Computed values

| Compound | Space group | expt. | Functional | Enthalpy of formation [eV atom⁻¹] |
|---|---|---|---|---|
| Sr₇In₃O₂ | Cmmm | - | r2SCAN meta-GGA | -1.31 |
| CoBe₃ | I4/mmm | - | r2SCAN meta-GGA | -0.20 |
| Cu3TaTe4 | P-43m | - | r2SCAN meta-GGA | -0.33 |
| Mn2Ni | I4/mmm | - | r2SCAN meta-GGA | -0.19 |
| Cd₁₆RuSi₁₅N₃₂ | P1 | - | r2SCAN meta-GGA | -0.64 |
| HfRu₃B | Pm3̄m | - | r2SCAN meta-GGA | -0.52 |
| HfCu6Si2 | P4/mmm | - | r2SCAN meta-GGA | -0.21 |
| ordered CdTe₀.₂S₀.₈ | R3m | - | r2SCAN+rVV10 | -0.70 |
| CdZn2Te2Se | Cmc21 | - | r2SCAN+rVV10 | -0.60 |
| Li3CrV2O6 | C2/m | - | r2SCAN meta-GGA | -2.51 |
| Ba₁₆MnSc₇Mo₈O₄₈ | Fm3̄m | - | r2SCAN+U | -3.06 |
| Mg₂Zn₁₁ | Pm3̄ | formation enthalpy -116.5 kJ/mol (298 K, acid solution calorimetry) | r2SCAN meta-GGA | -0.08 |
| HfTiAl | P3̄m1 | - | r2SCAN meta-GGA | -0.29 |
| Sc₅SnTe₅ | C2/m | - | r2SCAN+rVV10 | -1.30 |
| AlSiTe | R3̄m | - | optB86b-vdW | -0.24 |
| GdMnAl4 | Pmma | - | r2SCAN meta-GGA | -0.36 |
| Zn₈WTe₇O₃₂ | C2 | - | r2SCANh | -1.36 |
| barium magnesium fluoride | Cmc2₁ | - | r2SCAN meta-GGA | -4.02 |
| ordered Mg₀.₂₅Zn₀.₇₅S | P4̄3m | - | r2SCAN meta-GGA | -1.14 |
| Tl₂CdGeTe₄ | I4̄2m | - | HSE06 hybrid DFT | -0.34 |
| beryllium carbide | Fm3̄m | formation enthalpy -117.2 kJ/mol (298 K) | HSE06 hybrid DFT | -0.30 |
| Sc₄TiN₄ | R3̄m | - | r2SCAN meta-GGA | -1.87 |
| Sc₅SiSe₅ | C2/m | - | r2SCAN meta-GGA | -1.75 |
| ZrPd₆Au | P4/mmm | - | DFT (PBEsol) | -0.49 |